First-principles data

| Crystal | Space group | Case | Theory | Remark | Result | measured |
|---|---|---|---|---|---|---|
| strontium aluminum niobate (Sr2AlNbO6) | I4/m, tetragonal | - | PBEsol | - | heat of formation -3.10 eV/atom | - |
| SrY2Se4 (strontium yttrium selenide) | Fd-3m, cubic | - | PBEsol | without LO-TO splitting | ω_max(Γ) 215 cm-1 | - |
| intermetallic HfNi6Sn | P-6m2, hexagonal | - | PBEsol | - | bulk modulus 196 GPa | - |
| InNaSeTe | R3m, rhombohedral | - | SCAN0 | - | calculated minimum direct band gap 2.156 eV | - |
| intermetallic Pd6Cu2AgZn3 | P-1, triclinic | - | r2SCAN | - | mass density 10.39 g/cm^3; avg. NN distance rNN 2.597 angstrom; lattice parameter a 5.582 angstrom; b 5.927 angstrom; c-axis length 6.013 angstrom; avg. distance from Cu to its 12 NNs 2.714 angstrom | - |
| RbIrSe2 | P-3m1 | - | PET-OMat-S (machine-learned potential) | - | Hill shear modulus 30.81 GPa; Young's modulus (Voigt–Reuss–Hill average) 77.65 GPa; elastic constant C11 115.8 GPa; elastic constant C12 34.68 GPa; elastic constant C13 28.16 GPa; elastic constant C33 80.87 GPa | - |
| L1₂-ordered AgPt3 | - | -1% uniaxial strain along [110] | HSE06 | - | calculated band gap 0.00 eV | - |
| In3GaP3Bi | Cm, monoclinic | - | r2SCAN | - | average Bi-site bond length (4 nearest neighbors) 2.811 angstrom | - |
| AgAcPH | P4/nmm | - | SevenNet-0 (machine-learned potential) | - | bulk modulus 80 GPa | - |
| In3S2 (indium sulfide) | C2/m, monoclinic | - | HSE06 | - | density of states N(E) averaged over approximately EF ± 0.4 eV 0.136 states/eV per atom | - |
| MgTi5 | P-6m2 | - | PBEsol | - | (ρλ)_c 53.03 10⁻¹⁶ Ω m² | - |
| ZnSnBr6 | R-3 | - | PBEsol | doubtful | orientationally averaged electronic relative permittivity εr,∞ 6.408; mean long-wavelength refractive index 2.531 | - |
| lead hafnate (PbHfO3) | R3m, rhombohedral | at 10 GPa | SCAN | - | calculated band gap 3.24 eV | PbHfO3 (perovskite, Pbam) at ambient pressure: band gap = 3.4 eV (optical measurement) |
| TaAu3Se2Te2 | Cmm2, orthorhombic | - | evGW0@r2SCAN | - | calculated minimum direct band gap 1.859 eV | - |
| Cu2InGaSe4 (copper indium gallium selenide) | I-42m, tetragonal | - | HSE06 | - | heat of formation -0.61 eV/atom | - |
| LaHgAsO | P4/nmm | - | HSE06 | - | mean atomic volume 20.8 Å^3/atom | - |
| magnesite (magnesium carbonate) | R-3c, rhombohedral | -1.5% biaxial strain in the (0001) plane | HSE06@PBE | - | calculated minimum direct band gap 7.634 eV | - |
| Cs2K2ZnP2 | R-3m | - | r2SCAN | without LO-TO splitting | ω_max(Γ) 414 cm-1 | - |
| KBaTi2O6 (potassium barium titanium oxide) | Pmm2, orthorhombic | - | r2SCAN | - | mean atomic volume 12.6 Å^3/atom | - |
| K2LiSb (potassium lithium antimonide) | R3m, rhombohedral | - | WC | - | calculated band gap 0.64 eV | - |
| boron monoselenide (BSe) | Fmm2, orthorhombic | - | HSE06+D3 | - | lattice parameter a 3.219 angstrom; b 14.79 angstrom; c-axis length 5.570 angstrom; mass density 4.498 g/cm^3; avg. NN distance rNN 1.893 angstrom | - |
| Cd5Hg3S8 (cadmium mercury sulfide) | P3m1, trigonal | -3% biaxial strain in the (0001) plane | HSE06 | - | (0001) out-of-plane strain 2.687 % | - |
| intermetallic TaTi2MoCo2 | Fmm2, orthorhombic | - | r2SCAN+rVV10 | - | density of states N(E) averaged over approximately EF ± 0.2 eV 1.002 states/eV per atom | - |
| intermetallic SrAu2Zn2 | I4/mmm, tetragonal | - | PBEsol | - | bulk modulus 75 GPa | - |
| BiAsTe3 | P21/m, monoclinic | - | BLYP+D3 | - | mean atomic volume 35.2 Å^3/atom | - |
| intermetallic MnCo2Sn | Fm-3m, cubic | -1.5% uniaxial strain along [110] | SevenNet-l3i5 (machine-learned potential) | without LO-TO splitting | ω_max(Γ) 212 cm-1 | - |
| CaYC4 | Cmmm | +3% uniaxial strain along [001] | HSE06 | - | mean atomic volume 14.8 Å^3/atom | - |
| Ti3CN2 | I4/mmm | - | PBEsol | - | heat of formation -1.64 eV/atom | - |
| TiSi2C3 | P3m1, trigonal | +1% biaxial strain in the (10-10) plane | PET-OMAD-S+D3(BJ) (machine-learned potential) | - | total energy per atom referenced to zero strain 2.969 meV per atom; mean in-plane stress σ∥ (positive = tensile) 4.274 GPa | - |
| MgAg2TiSe4 (magnesium silver titanium selenide) | I-4, tetragonal | - | PBEsol | - | lowest zone-center optical phonon frequency (negative if imaginary) 22.76 cm-1; orientationally averaged electronic relative permittivity εr,∞ 8.848; mean long-wavelength refractive index 2.974 | - |
| intermetallic LaYGaZn | F-43m, cubic | - | PBEsol | - | ΘD (elastic) 264.7 K | - |
| Ti2W2N3 (titanium tungsten nitride) | I4/mmm, tetragonal | - | OFR2 | - | density of states N(E) averaged over approximately EF ± 0.2 eV 0.348 states/eV per atom | - |